Calculated properties

A free-standing 2D crystal of vanadium diselenide (VSe₂) was studied in r²SCAN, where its E_vac − EF equals 5.34 eV. thortveitite-type yttrium disilicate (+3% axial strain in the [001] direction) was studied in PET-OMat-S (machine-learned potential), where its cell volume per atom equals 13.5 Å^3/atom. When unstrained Y2Si2O7 (C2/m) is measured, the volume is 12.91 Å³/atom (100 K, diffraction). Within GGA-PBEsol, Sc₃BiN₄ (C2/m) (remark: without LO-TO splitting) is found to have a highest phonon wavenumber at q = 0 (without LO–TO splitting) of 582 cm-1. GaInAs₂ (R3̄m) (at the lattice parameters of InGaSb₂) was studied in GGA-PBE (remark: doubtful), where its ⟨vF⟩ equals 6.148 10⁵ m/s. Al₉Ni (P6̄m2) was studied in EAM (force field), where its stiffness matrix element C44 equals 19.69 GPa, its Voigt-Reuss-Hill Poisson ratio ν_VRH equals 0.350, its longitudinal acoustic velocity (polycrystalline average) equals 6.202 km s⁻¹, its polycrystalline shear wave velocity equals 2.975 km s⁻¹ and its Debye temperature derived from elastic moduli equals 392.6 K. Al₂V₃N (P4₁32) was studied in TPSS (remark: doubtful: it includes the strain energy of another functional's geometry), where its E_f equals -0.65 eV per atom. W₂ZnCdO₈ (P2) ([001]–[010] shear strain: +4.5%) was studied in GGA-PBE (remark: doubtful), where its directionally averaged hole effective mass (harmonic mean) equals 1.899 m_0. Within SevenNet-l3i5 (machine-learned potential), a free-standing 2D crystal of phosphorus (P) (under an in-plane biaxial strain of +0.8%) is found to have a lowest ω_opt(Γ) (< 0 if imaginary) of 138.4 cm-1. Mn₂₂WB₆ (F4̄3m) was studied in GGA-PBE, where its cell volume per atom equals 10.1 Å^3/atom. Within HSE03, Ca₂SbTaO₆ (I4/m) (pressure: 4 GPa) is found to have a calculated band gap of 2.31 eV. Within rev-vdW-DF2, Na₃HF₂ (C2/m) (remark: doubtful) is found to have a directionally averaged hole effective mass (harmonic mean) of 3.046 m_0. Within SevenNet-l3i5 (machine-learned potential), rock-salt ZrN (Fm-3m) is found to have a polycrystalline shear modulus in the Voigt-Reuss-Hill approximation of 120.9 GPa, an E_Hill of 310.7 GPa, a stiffness matrix element C11 of 467.1 GPa, a stiffness matrix element C12 of 127.0 GPa, a stiffness matrix element C44 of 95.99 GPa and a Voigt-Reuss-Hill Poisson ratio ν_VRH of 0.285. Experiment gives it a shear modulus of 159 GPa (NaCl type), a Young's modulus of 510 GPa (fcc), a C11 of 471 GPa (rock salt), a C12 of 88 GPa (rock salt), a C44 of 138 GPa (295 K, neutron scattering) and a Poisson's ratio of 0.25. RbCu3S2 (C2/m) was studied in GGA-PBE (remark: doubtful: it includes the strain energy of another functional's geometry), where its E_f equals -0.44 eV per atom. TiHfN (Pmn2₁) (+3.6% axial strain in the [010] direction) was studied in GGA-PBE, where its energy difference ΔE with respect to the unstrained lattice equals 8.261 meV per atom and its uniaxial tensile stress (negative in compression) equals 5.782 GPa. Within DFT-LDA, SnGe (P6₃mc) is found to have an E_f of 0.05 eV per atom. Within GGA-PBE, NbSiC₂ (R3m) ([11̄00]–[112̄0] shear strain: +4.5%) is found to have a mean nearest-neighbour (NN) spacing of 1.957 Å, a min. Si–1NN distance of 1.912 Å and a longest Si–neighbour distance in the first coordination sphere of 1.957 Å. PdNi3Ge2Si2 (Pm) was studied in PET-OMat-S (machine-learned potential) (remark: without LO-TO splitting), where its highest phonon wavenumber at q = 0 (without LO–TO splitting) equals 355 cm-1. Zr₄HfO₁₀ (I4/m) ((100)-plane biaxial strain: +0.5%) was studied in r²SCAN, where its energy difference ΔE with respect to the unstrained lattice equals 0.880 meV per atom and its average of the two in-plane principal stresses (tension taken as positive) equals 2.539 GPa. Within GGA-PBE, Ni₂LaSi₃ (P6/mmm) is found to have a density of electronic states g(E) within roughly 0.2 eV on either side of the Fermi level of 0.473 states/eV per atom. Within Stillinger-Weber (force field), Hg₃CdTe₄ (P4̄m2) ([100]–[001] shear strain: +1.5%) is found to have an energy difference ΔE with respect to the unstrained lattice of 0.449 meV per atom and a shear stress τ of 0.293 GPa. GeSi₃ (Cm) (-2% axial strain in the [001] direction) was studied in GFN1-xTB (tight binding) (remark: doubtful: the gap is so narrow that the bands may be inverted), where its CBM effective mass equals 0.32 m_0. tantalum arsenide (TaAs) (P6₃mc) was studied in GGA-PBEsol, where its E_f equals 0.16 eV per atom. Within GGA-PBEsol, Ag₂Ba₂PAs (P6̄m2) is found to have a stiffness matrix element C44 of 31.17 GPa. SnGe₃Si₂N₈ (Pm) was studied in CHGNet 0.3.0 (machine-learned potential), where its cell volume per atom equals 12.8 Å^3/atom.